Simulation summary

GGA-PBEsol run on Au3AsS3 in R3c finished: calculated energy band gap = 1.2 eV
r²SCAN run on Hg2CdSe3 in P3m1 finished: lattice parameter along the a axis = 4.364 Å, unit-cell parameter c = 10.67 Å
GGA-PBE run on ZnCd3Te2Se2 in Cmm2, neutral tellurium on the zinc site, relative to the pure elements, supercell of 32 atoms finished: energy of formation = 2.7 eV
DFT-LDA run on cubic perovskite sodium metaniobate finished: lattice parameter along the a axis = 3.916 Å, density = 4.532 g/cm³, average nearest-neighbor distance = 2.120 Å, mean interatomic distance between niobium and its 6 nearest neighbouring atoms = 1.958 Å; vs measured: a = 3.94 Å (diffraction); NaNbO3 (lueshite, Pbcm): density 4.44 g/cm³
GGA-PBEsol run on Ni2HfSrSb2 in R3m, neutral strontium-site vacancy, 24-atom host supercell finished: average nearest-neighbor outward relaxation at the defect site = -0.034 Å, maximum change in position of a host atom = 0.070 Å
revPBE run on InVC2 in R3m (remark: doubtful: it includes the strain energy of another functional's geometry) finished: ΔEf = 0.6 eV per atom
GGA-PBE run on BiSn(1 0 0) surface in I-4m2, 15.5 Å thick film finished: surface energy = 0.2 J/m²
r²SCAN run on SnZrS2Se2, two-dimensional crystal finished: ionization energy = 6.5 eV